| Formula | Symmetry | Case | Theory | Remark | Result | measured |
|---|---|---|---|---|---|---|
| Cs2BeTi3O8 | P21 | (100) slab | DFT-r2SCAN | - | surface energy 0.43 J/m² | - |
| Hf2TiO6 | P21/c | - | DFT-r2SCAN | - | shear modulus 67 GPa; Young's modulus 176 GPa | - |
| sulvanite Cu3VS4 | - | - | DFT-r2SCAN | - | formation energy -0.72 eV per atom | - |
| LiAl6Sb6I | Pmn21 | - | r2SCAN+rVV10 | - | volume 29.6 Å³ per atom | - |
| double perovskite Sr2CeIrO6 | - | - | r2SCAN+U | - | formation energy -2.71 eV per atom | - |
| Ca12IrPb4 | Im-3m | - | DFT-r2SCAN | - | magnetic moment 0.00 μB per atom | - |
| orthorhombic yttrium indate | - | spin polarisation off | r2SCANh | - | theoretical band gap 4.27 eV | YInO3 (P63cm): band gap = 3.8 eV (powder, diffuse reflectance edge) |
| Mg7AlSbTe7 | Pmm2 | - | r2SCAN+rVV10 | - | shear modulus 15 GPa; Young's modulus 39 GPa | - |
| RuIrGa3 | I4mm | - | DFT-r2SCAN | the magnetic order is undecided | largest atomic moment 0.14 μB; magnetisation 0.02 T; size of the spin polarisation at Fermi level 62 %; lead of parallel spins over the best other order 0.0 meV per magnetic atom | - |
| Hf2Si2SbSe | P4/nmm | - | DFT-r2SCAN | - | formation energy -0.81 eV per atom | - |
| CuSc6Hf2N9 | R-3m | - | DFT-r2SCAN | - | formation energy -1.93 eV per atom | - |
| LiMg4GaF12 | I41md | (110) slab | DFT-r2SCAN | - | surface energy 0.84 J/m² | - |
| RbW30Mo12Bi4 | Fmmm | - | DFT-r2SCAN | - | formation energy 0.07 eV per atom | - |
| InZr4N3 | P63/mmc | - | DFT-r2SCAN | - | bulk modulus 184 GPa | - |
| Pr2OBr2 | P-4m2 | - | DFT-HSE06 | 4f levels left out | theoretical least direct gap 1.63 eV; theoretical band gap with spin-orbit coupling 0.74 eV | - |
| dilithium tungstate (Li2WO4) | P-1 | - | DFT-r2SCAN | - | volume 12.3 Å³ per atom | Li2WO4 (C2/c): volume = 10.36 Å³/atom (diffraction) |